Computed values

Q: What does DFT (r2SCAN) give for PdPt3Se8 (R-3) (+2.4% biaxial strain in the (0001) plane)?
A: The a is 8.994 Å, the c lattice constant is 10.38 Å, the theoretical density is 9.069 g/cm³, the mean NN distance is 2.550 Å, the shortest bond length from Se to its first coordination sphere is 2.527 Å and the longest Se–neighbour distance in the first coordination sphere is 2.787 Å.

Task: estimate the HISS+SOC result for Mo3B4 (Immm) (on the lattice of Cr3B4).
Answer: computed E_g 0.00 eV

Q: What does PET-OMat-S (machine-learned potential) give for TiRu₄In (#216)?
A: The formation energy from the elements is 0.05 eV/atom.

Q: What does CAM-B3LYP give for KBaAs (#216) (lattice parameters set to KBaSb values)?
A: The Poisson's ratio (Voigt–Reuss–Hill average) is 0.203, the longitudinal wave speed c_L in a polycrystal is 2.821 km s⁻¹, the transverse elastic wave velocity in the polycrystal is 1.723 km s⁻¹ and the θ_D^el is 156.9 K.

Q: What does DFT (r2SCAN) give for ordered Mg₀.₄Hg₀.₆S (#119)?
A: The computed smallest direct gap is 1.050 eV.

Q: What does DFT (LDA) give for InAl3Sb2As2 (R3m) (remark: doubtful: it includes the strain energy of another functional's geometry)?
A: The formation energy from the elements is -0.20 eV/atom.

Task: estimate the hybrid DFT (HSE06) result for ordered Cd₀.₅Zn₀.₅ (#221).
Answer: density of electronic states g(E) within roughly 0.2 eV on either side of the Fermi level 0.313 states/eV per atom

Task: estimate the hybrid DFT (HSE06) result for ZrNbV2Ge2 (P4mm).
Answer: computed E_g 0.00 eV

Task: estimate the PBEsol+D3(BJ) result for C6H18AlCl3N2 (Pnma) (-1% uniaxial strain along [100]).
Answer: computed smallest direct gap 5.909 eV

Task: estimate the DFT (r2SCAN) result for RuCoNi₂ (#44) (under uniaxial strain of +0.75% in the [001] direction).
Answer: density of electronic states g(E) within roughly 0.2 eV on either side of the Fermi level 0.901 states/eV per atom, average electron speed at the Fermi level 2.991 10⁵ m/s, spin polarization near the Fermi level -53.68 % and largest atomic spin magnetic moment 1.880 Bohr magnetons

Task: estimate the DFT (LDA) result for Cs₂LiFeCl₆ (#225) (remark: not the ground state).
Answer: largest atomic spin magnetic moment 3.764 Bohr magnetons

Task: estimate the r2SCAN+D3(BJ) result for InGeP (#186) (remark: doubtful: it includes the strain energy of another functional's geometry).
Answer: formation energy from the elements 0.07 eV/atom

Task: estimate the DFT-PBEsol result for copper aluminate spinel (under uniaxial strain of +1% in the [001] direction).
Answer: volume 9.4 A^3/atom
In the lab, unstrained CuAl2O4 (Fd-3m) shows a volume of 9.40 Å³/atom (diffraction).

Q: What does DFT-PBEsol give for a 2D form of ZnI₂ (zinc iodide)?
A: The a is 3.998 Å, the mean NN distance is 2.815 Å and the thickness d from the bottommost to the topmost atom is 3.223 Å.

Q: What does DFT-PBEsol give for BAlN₂ (#29) (under biaxial strain of -3% in the (001) plane)?
A: The harmonic mean of the directional hole effective masses is 0.730 mₑ, the strain energy per atom is 29.23 meV/atom and the ⟨σ_∥⟩ (tension positive) is -20.70 GPa.

Task: estimate the hybrid DFT (HSE06) result for Sc₂Ru₃Co (#166) (remark: doubtful: it includes the strain energy of another functional's geometry).
Answer: formation energy from the elements -0.41 eV/atom

Task: estimate the r2SCAN+rVV10 result for Fr2PdH4 (I4/mmm).
Answer: computed smallest direct gap 2.638 eV

Q: What does DFT-PBEsol give for In₃AlP₂Sb₂ (#156) (+1% biaxial strain in (101̄0), no Poisson relaxation)?
A: The optical reflectance for 589 nm light is 41.47 %, the refractive index at 589 nm is 4.363, the extinction coefficient at 589 nm is 1.027, the refractive index at 193 nm is 0.865 and the extinction coefficient at 193 nm is 2.279.

Task: estimate the PET-MAD-S 1.6 (machine-learned potential) result for PdTaF₆ (#225) (at 4 GPa).
Answer: volume 18.1 A^3/atom

Task: estimate the DFT (r2SCAN) result for monoclinic zirconia.
Answer: electron effective mass m* 1.53 mₑ

Task: estimate the HSEsol result for Ni₅In₃ (#65) (under biaxial strain of -1.6% in the (010) plane) (remark: doubtful: the k-mesh, or the interpolation on it, may be too coarse).
Answer: density of electronic states g(E) within roughly 0.2 eV on either side of the Fermi level 0.407 states/eV per atom

Q: What does DFT (r2SCAN) give for Ta₃Pd (#65) (at 12 GPa)?
A: The longest Ta–neighbour distance in the first coordination sphere is 3.399 Å and the volume change is -5.085 %.

Task: estimate the MACE-MPA-0 (machine-learned potential) result for CeInOSe2 (P4/nmm).
Answer: bulk modulus 61 GPa

Task: estimate the DFT-PBEsol result for SrAl₂P₂ (#194).
Answer: polycrystalline shear modulus in the Voigt-Reuss-Hill approximation 44.28 GPa, E_VRH 109.1 GPa, single-crystal elastic constant C11 130.7 GPa, single-crystal elastic constant C12 38.72 GPa, single-crystal elastic constant C13 35.64 GPa and single-crystal elastic constant C33 128.7 GPa